First-principles data

LiScS2 (space group R-3m)
functional: DFT (PBE)
volume: 18.0 Å³/atom

InGa₃PAs₃ (space group #6)
functional: PET-OMAD-S (machine-learned potential)
volume: 23.3 Å³/atom

InGa₃TeSeS₂ (space group #156)
functional: r2SCAN+D3(BJ)-ATM
volume: 25.8 Å³/atom

Sn₄SiCGe₄ (space group #44)
functional: GFN1-xTB (tight binding)
volume: 23.0 Å³/atom

yttrium lutetium oxide YLuO₃ (space group #156)
functional: DFT (PBE)
volume: 13.4 Å³/atom

Hf₂ZrTiN₄Br₄ (space group #42)
functional: r2SCAN+D3(BJ)
volume: 20.4 Å³/atom

SrCaHf₂O₄F₄ (space group #6)
functional: DFT (PBE)
volume: 13.0 Å³/atom

HfTi4N5 (space group Immm)
functional: DFT (PBEsol)
volume: 9.8 Å³/atom

In₈AsPSb₆ (space group #44)
functional: DFT (r2SCAN)
volume: 33.1 Å³/atom

Na3LiBr4 (space group P-43m)
functional: DFT (PBE)
volume: 33.3 Å³/atom

calcium palladium silicide CaPd₂Si₂ (space group #69)
functional: DFT (PBE)
volume: 17.7 Å³/atom

Cd₆SeSTe₄ (space group #143)
functional: DFT-LDA
volume: 30.0 Å³/atom

sodium silver oxide NaAgO₂ (space group #12)
functional: MACE-MPA-0 (machine-learned potential)
volume: 13.7 Å³/atom

diamond cubic silicon
functional: DFT (PBE)
volume: 20.5 Å³/atom
measured: volume 20.02 Å³/atom (298 K, diffraction)

zinc-blende GaN (space group F-43m)
functional: PET-OMat-S (machine-learned potential)
volume: 11.8 Å³/atom
measured: GaN (P63mc): volume 11.52 Å³/atom (diffraction)

Li₄Br₃Cl (space group #221)
functional: PET-OMat-S+D3(BJ) (machine-learned potential)
volume: 18.6 Å³/atom

Mg4SO3 (space group Pm-3m)
functional: DFT (PBEsol)
volume: 11.7 Å³/atom

zirconium tungsten oxide ZrWO₄ (space group #7)
functional: SevenNet-0 (machine-learned potential)
volume: 12.0 Å³/atom

hafnium zinc mercury oxide Hf₂ZnHgO₆ (space group #146)
functional: MACE-MPA-0 (machine-learned potential)
volume: 13.0 Å³/atom

Ti2CSi (space group Imm2)
functional: PET-OMAD-S (machine-learned potential)
volume: 12.0 Å³/atom

α-cristobalite silica (space group #92)
functional: DFT (PBEsol)
volume: 14.9 Å³/atom
measured: volume 14.27 Å³/atom (diffraction)

antifluorite potassium hexachloroplatinate (space group #225)
functional: DFT (PBE)
volume: 27.6 Å³/atom
measured: volume 25.00 Å³/atom (20 K, diffraction)

hafnium niobium oxide HfNbO₄ (space group #119)
functional: DFT (PBEsol)
volume: 13.4 Å³/atom

W₂CSi (space group #187)
functional: DFT (PBEsol)
volume: 12.4 Å³/atom